Computed values

formula, symmetry, case, theory, volume [Å³ per atom], lab value
TaNb3, Fm-3m, -, DFT-PBEsol, 17.5, -
MoWS4, P-6m2, at p = 2 GPa, MACE-MPA-0+D3(BJ) (machine-learned potential), 17.3, -
Si3GeO8, R-3, +3% (0001) biaxial strain, rigid-ion Morse (force field), 8.4, -
SnGaAg6, Pmm2, -, DFT-PBEsol, 17.3, -
GeSi2N4, I-42d, -, DFT-PBE, 10.4, -
PdNiSi2, Pmn21, +2.4% uniaxial strain along [010], PET-MAD-S 1.6 (machine-learned potential), 13.5, -
PbZrS3, R3m, -, DFT (LDA), 22.6, PbZrS3 (Pnma): volume 23.63 Å³/atom (diffraction)
MoWSe4, P-6m2, -, rev-vdW-DF2, 20.6, -
In3Lu, Pm-3m, -, DFT-PBEsol, 22.9, volume 23.59 Å³/atom (diffraction)
Ni6ScAsP3, P-6m2, +1.2% [0001] uniaxial strain, WC, 12.3, -
BaPtSi3, I4mm, -1.5% uniaxial strain along [001], DFT-r2SCAN, 19.6, -
AlGaN2, R-3m, -, DFT-PBEsol, 8.9, -
cubic perovskite ZrBaO3, -, "8 GPa, initial space group Pm-3m", PET-OMat-S (machine-learned potential), 14.5, ZrBaO3 (Pm-3m) at ambient pressure: volume 14.73 Å³/atom (diffraction)
ZrSe2, P42/nmc, -, DFT-PBEsol, 23.3, -
NbSe2F, P212121, -, SevenNet-l3i5 (machine-learned potential), 27.5, -
AgSbS2, R-3m, -, MACE-MPA-0 (machine-learned potential), 21.8, AgSbS2 (C2/c): volume 23.17 Å³/atom (diffraction)
TiLaRbO4, I4mm, -0.8% (100) biaxial strain, CHGNet 0.3.0 (machine-learned potential), 16.9, -
ZnCdO2, P3m1, +3% (0001) biaxial strain, DFT-PBE, 14.9, -
6H-GeC, P63mc, started as P63mc, PBEsol+D3(BJ), 11.8, -
PtMn3N, R-3m, at p = 16 GPa, SevenNet-0 (machine-learned potential), 10.1, PtMn3N (Pm-3m) at ambient pressure: volume 12.53 Å³/atom (diffraction)
AlTi3Rh4, Im-3m, -, MACE-MPA-0 (machine-learned potential), 14.6, -
gamma-Bi2Pt, -, -, DFT-r2SCAN, 26.8, Bi2Pt (Pa-3): volume 25.08 Å³/atom (diffraction)
GaBN2, Pmm2, -, rev-vdW-DF2, 11.4, -
PbIn2HgMg2, Pm, -1% (010) biaxial strain, DFT-PBEsol, 23.7, -